Simulation summary

| compound | space group | case | method | remark | result | measured |
|---|---|---|---|---|---|---|
| hexagonal Mg₃BN₃ | - | Lu on the Mg site (Lu_Mg) (4-fold site), site fraction 1/24 | r²SCAN | - | theoretical largest eigenvalue gap in the neighborhood of the Fermi level 1.204 eV; theoretical occupied-unoccupied gap 0.000 eV | - |
| silver aluminum selenide (AgAlSe₂) | #115 | Ge on the Al site (Ge_Al), site fraction 1/8 | r²SCAN | - | theoretical largest eigenvalue gap in the neighborhood of the Fermi level 1.035 eV; theoretical occupied-unoccupied gap 0.000 eV | undoped AgAlSe2 (I-42d): band gap = 2.55 eV |
| CsPb2Cl5 | Immm | - | HSE06 | - | theoretical largest eigenvalue gap in the neighborhood of the Fermi level 4.314 eV; theoretical occupied-unoccupied gap 4.314 eV | CsPb2Cl5 (I4/mcm): optical gap = 4.27 eV (from a direct Tauc plot, at an unstated temperature, by optical absorption, on a thin single-crystal plate) |
| tungsten molybdenum aluminum nitride (WMoAl₂N₄) | #156 | P on the N site (P_N) (next to 4 Al), site fraction 1/16 | PBEsol0 | doubtful | theoretical largest eigenvalue gap in the neighborhood of the Fermi level 0.836 eV; theoretical occupied-unoccupied gap 0.836 eV | - |
| Zn₃Cd₂S₂Te₃ | #8 | Ga on the Cd site (Ga_Cd) (next to 4 Te), site fraction 1/6 | HSE12s | - | theoretical largest eigenvalue gap in the neighborhood of the Fermi level 1.028 eV; theoretical occupied-unoccupied gap 0.000 eV | - |
| Al₂Ga₃B₃P₈ | #16 | neutral O at an interstitial site (Oᵢ), 32-atom host supercell | HSE06 | - | theoretical largest eigenvalue gap in the neighborhood of the Fermi level 1.743 eV; theoretical occupied-unoccupied gap 1.743 eV | - |
| SiSSe | #12 | As on the S site (As_S), x_As = 10% | HISS | - | theoretical largest eigenvalue gap in the neighborhood of the Fermi level 2.167 eV; theoretical occupied-unoccupied gap 2.167 eV; total magnetic moment per cell 1 μB; largest single-site spin moment (m_max) 0.407 μB | - |
| hafnium platinum sulfide (Hf₃PtS₈) | #12 | - | B3LYP | - | theoretical largest eigenvalue gap in the neighborhood of the Fermi level 2.268 eV; theoretical occupied-unoccupied gap 2.268 eV | - |
| niobium rhodium arsenide (Nb₄Rh₅As₅) | #82 | Se on the As site (Se_As) (8-fold site), site fraction 1/15 | HSE06 | - | theoretical largest eigenvalue gap in the neighborhood of the Fermi level 1.431 eV; theoretical occupied-unoccupied gap 0.000 eV | - |
| AlScO₃ perovskite | #62 | Co on the Sc site (Co_Sc), site fraction 1/8 | WC | - | theoretical largest eigenvalue gap in the neighborhood of the Fermi level 2.523 eV; theoretical occupied-unoccupied gap 0.170 eV | - |
| GeSi₃ | #25 | neutral antisite Ge on the Si sublattice (Ge_Si) (next to 1 Ge and 3 Si), 32-atom host supercell | HSE06 | - | theoretical largest eigenvalue gap in the neighborhood of the Fermi level 0.750 eV; theoretical occupied-unoccupied gap 0.750 eV | - |
| Be₂H₄BNO₃F₂ | #146 | - | DD-PBE0 | - | theoretical largest eigenvalue gap in the neighborhood of the Fermi level 10.90 eV; theoretical occupied-unoccupied gap 10.90 eV | Be2H4BNO3F2 (R32): optical gap = 8.12 eV (UV absorption edge) |
| barium copper oxide (BaCu₂O₂) | #141 | Se on the O site (Se_O), site fraction 1/12 | GW (G0W0@r²SCAN) | - | theoretical largest eigenvalue gap in the neighborhood of the Fermi level 2.078 eV; theoretical occupied-unoccupied gap 2.078 eV | - |
| monoclinic TaLaO₄ | #14 | C on the O site (C_O) (site 3 of 4), x_C = 6.25% | HSE06 | - | theoretical largest eigenvalue gap in the neighborhood of the Fermi level 2.252 eV; theoretical occupied-unoccupied gap 2.252 eV; total magnetic moment per cell 2 μB | - |
| AsOF | #14 | - | HSE06+D3(BJ) | - | theoretical largest eigenvalue gap in the neighborhood of the Fermi level 5.354 eV; theoretical occupied-unoccupied gap 5.354 eV | - |
| wolframite NbInO₄ | - | Ru on the In site (Ru_In), site fraction 1/4 | r²SCAN+rVV10 | doubtful | theoretical largest eigenvalue gap in the neighborhood of the Fermi level 1.174 eV | - |
| indium gallium aluminum phosphide (InGaAl₂P₄) | #82 | neutral In interstitial (Inᵢ), 32-atom host supercell | HSE06 | - | theoretical largest eigenvalue gap in the neighborhood of the Fermi level 0.589 eV; theoretical occupied-unoccupied gap 0.000 eV | - |
| O2I | P21/c | neutral I vacancy (4-fold site), 24-atom cell | r²SCAN+D4 | - | theoretical largest eigenvalue gap in the neighborhood of the Fermi level 0.938 eV; theoretical occupied-unoccupied gap 0.921 eV | - |
| GaIn₄P₃Sb₂ | #22 | Bi on the Sb site (Bi_Sb), site fraction 1/6 | r²SCAN0+SOC | - | theoretical largest eigenvalue gap in the neighborhood of the Fermi level 1.053 eV; theoretical occupied-unoccupied gap 1.053 eV | - |
| Al₄CdSb₄S | #8 | Bi on the Sb site (Bi_Sb) (site 2 of 4), site fraction 1/12 | revPBE0 | - | theoretical largest eigenvalue gap in the neighborhood of the Fermi level 1.982 eV; theoretical occupied-unoccupied gap 1.982 eV | - |
| scheelite VScO₄ | - | Te on the Sc site (Te_Sc), site fraction 1/10 | r²SCAN+D3(BJ)-ATM | - | theoretical largest eigenvalue gap in the neighborhood of the Fermi level 1.999 eV; theoretical occupied-unoccupied gap 0.000 eV | undoped VScO4 (I41/amd): optical gap = 3.49 eV (77 K, lowest band of the luminescence excitation spectrum) |
| magnesium lanthanum tin oxide (MgLa₂SnO₆) | #148 | - | HSE06 | - | theoretical largest eigenvalue gap in the neighborhood of the Fermi level 5.980 eV; theoretical occupied-unoccupied gap 5.980 eV | - |
| barium strontium hafnium oxide (Ba₂SrHf₂O₇) | #139 | La on the Ba site (La_Ba), site fraction 1/4 | PBEsol | doubtful | theoretical largest eigenvalue gap in the neighborhood of the Fermi level 3.410 eV | - |
| wurtz-stannite Cu₂MgSiS₄ | - | Sr on the Mg site (Sr_Mg), site fraction 1/4 | WC | - | theoretical largest eigenvalue gap in the neighborhood of the Fermi level 1.889 eV; theoretical occupied-unoccupied gap 1.889 eV | undoped Cu2MgSiS4 (orthorhombic, Pmn21): band gap = 3.2 eV |